First-principles data

| Crystal | Symmetry | System | Method | Cell volume per atom [Å³ per atom] | expt. |
|---|---|---|---|---|---|
| MgZn2O3 | I-4m2 | -1% biaxial strain in the (001) plane | PET-OMat-S (machine-learned potential) | 12.3 | - |
| Mg$_{2}$Cd$_{2}$ZnTe$_{5}$ (magnesium cadmium zinc telluride) | I-4m2, No. 119 | - | PET-MAD-S 1.6 (machine-learned potential) | 33.2 | - |
| rock salt ZnTe | Fm-3m, No. 225 | - | DFT (r2SCAN) | 23.5 | ZnTe (F-43m): volume 28.22 Å³/atom (diffraction) |
| InN (indium nitride) | F-43m, No. 216 | -1.5% biaxial strain in the (110) plane | vdW-DF3-opt1 | 15.3 | unstrained InN (P63mc): volume 15.39 Å³/atom (diffraction) |
| HfZr$_{2}$S$_{4}$Se$_{2}$ | Cm, No. 8 | - | HSE06+D3 | 24.0 | - |
| rhombohedral BaBiO$_{3}$ | - | - | DFT-LDA | 16.3 | volume 16.52 Å³/atom (diffraction) |
| PdNiSi$_{4}$ (palladium nickel silicide) | R-3m, No. 166 | - | DFT-LDA | 14.2 | - |
| elpasolite Cs$_{2}$KCuF$_{6}$ | - | -0.8% biaxial strain in the (111) plane | DFT (r2SCAN) | 17.8 | - |
| rubidium potassium rhenium oxide (RbK2ReO4) | I-4 | +0.8% biaxial strain in the (001) plane | LC-ωPBE | 19.7 | - |
| WTiZr$_{2}$S$_{8}$ (tungsten titanium zirconium sulfide) | C2/m, No. 12 | - | DFT (PBEsol) | 20.0 | - |
| wurtzite CdSe | P6$_{3}$mc, No. 186 | -1.5% uniaxial strain along [11-20] | optB86b-vdW | 29.0 | unstrained CdSe (P63mc): volume 28.05 Å³/atom (diffraction) |
| intermetallic TaOs$_{3}$ | Pm-3m, No. 221 | - | vdW-DF-cx | 14.9 | - |
| Cd2Hg2SeS2Te | Pm | +2% uniaxial strain along [010] | Stillinger-Weber (force field) | 27.9 | - |
| Ti$_{3}$NbN$_{4}$ (titanium niobium nitride) | I4/mmm, No. 139 | - | PET-OMAD-S (machine-learned potential) | 9.6 | - |
| monoclinic AlNbO$_{4}$ | - | +2% biaxial strain in the (001) plane | DFT (r2SCAN) | 12.1 | - |
| Cd$_{2}$SiS$_{4}$ | I-42m, No. 121 | +3% uniaxial strain along [100] | DFT (r2SCAN) | 25.0 | - |